DFT results

wurtzite AlN (P63mc), +1.5% biaxial strain in the (0001) plane by HSE06@PBE -> calculated band-gap energy 5.27 eV; vs measured: unstrained AlN (wurtzite, P63mc): band gap = 6.2 eV (298 K)
CuBeN (P2₁/c) by HSEsol -> calculated band-gap energy 1.48 eV
WSSe (P3̄m1) by HSE -> calculated band-gap energy 1.27 eV; vs measured: WSSe (P3m1): optical gap = 1.9 eV (film, 1 layer, 0 K, photoluminescence)
ordered Sn₀.₅Ge₀.₅O (Cmc2₁), at 1.5 GPa by optB88-vdW -> calculated band-gap energy 1.42 eV
YInN2 (R-3m), at 4.5 GPa by TASK -> calculated band-gap energy 2.97 eV
gallium(III) arsenide (P6₃mc), on the lattice of InAs by HSE -> calculated band-gap energy 0.00 eV; vs measured: unstrained GaAs (zincblende, F-43m): band gap = 1.43 eV
ordered Hf₀.₇₅Zr₀.₂₅Se₂ (P2/m), -0.75% biaxial strain in the (100) plane by DFT-LDA (remark: doubtful: the gap is so narrow that the bands may be crossed or inverted) -> calculated band-gap energy 0.09 eV
Pb₂NbSnO₆ (P4mm) by rSCAN -> calculated band-gap energy 0.00 eV
Sb₂Ga₃As₅ (Cm) by GGA-PBE (remark: doubtful: the cells may differ in a second way, such as a distortion that only some of them made, so their differences needn't come from the stated change) -> calculated band-gap energy 0.00 eV
cadmium metastannate (Pnma) by GLLB-SC -> calculated band-gap energy 2.63 eV; vs measured: band gap = 3.0 eV (powder)
HfSnS₂Se₂, ultrathin sheet by HSE (remark: doubtful: so small a gap may close between the k-points) -> calculated band-gap energy 0.06 eV
CdZnSSe (P3m1), +2.4% biaxial strain in the (0001) plane by HSE06@PBE -> calculated band-gap energy 1.97 eV; vs measured: Cd0.5Zn0.5S0.5Se0.5 (wurtzite, P63mc): band gap = 2.45 eV (film, 300 K, optical transmission)
Ta3SnS6 (P63/mcm), -3% biaxial strain in the (0001) plane, other dimensions held by revPBE -> calculated band-gap energy 0.00 eV
H₂FeO₂, ultrathin sheet, +1% biaxial strain in its plane by r²SCAN+rVV10 -> calculated band-gap energy 0.22 eV
Cu2S (Pn-3m) by GGA-PBEsol -> calculated band-gap energy 1.39 eV; vs measured: Cu2S (phase not stated): band gap = 1.21 eV
bromine trifluoride (Cmc2₁), +3% uniaxial strain along [001] by GW (G₀W₀@PBEsol) -> calculated band-gap energy 5.45 eV
tetragonal PbTiO3 (P4mm), at 8 GPa by GW (G₀W₀@PBE) -> calculated band-gap energy 3.13 eV
Ga₃PAs₂ (Imm2), +1.12% shear strain between [010] and [100] by HSE06@PBE -> calculated band-gap energy 1.70 eV
ordered Si₀.₅Ge₀.₅ (R3̄m), +1% biaxial strain in the (10-10) plane by GFN1-xTB (tight binding) (remark: doubtful: the gap is so narrow that the bands may be crossed or inverted) -> calculated band-gap energy 0.05 eV; vs measured: Si0.5Ge0.5 (alloy, amorphous): optical gap = 1.43 eV (film, hydrogenated a-Si,Ge:H, about 50 at.% Ge, magnetron sputtered, Tauc plot)
wolframite nickel(II) tungstate, spins ferromagnetic by mBJ -> calculated band-gap energy 2.94 eV; vs measured: NiWO4 (wolframite, P2/c): band gap = 2.97 eV
Hf2Sn2Se3S5 (Cm) by HSE (remark: doubtful: the step to a band edge, which was taken from another method's bands, may not hold here) -> calculated band-gap energy 0.00 eV
molybdenum ditelluride, ultrathin sheet, +2.4% uniaxial strain along a shortest lattice vector by DFT-LDA -> calculated band-gap energy 1.13 eV
LiNbO3-type magnesium metasilicate, -1.5% uniaxial strain along [0001] by GGA-PBEsol -> calculated band-gap energy 5.25 eV; vs measured: unstrained MgSiO3 (enstatite, Pbca): band gap = 8.8 eV (300 K, normal-incidence specular reflectance)
RuAsP (Pmn2₁), -0.75% uniaxial strain along [001] by GGA-PBEsol -> calculated band-gap energy 0.48 eV; vs measured: unstrained RuAsP (phase not stated): band gap = 0.8 eV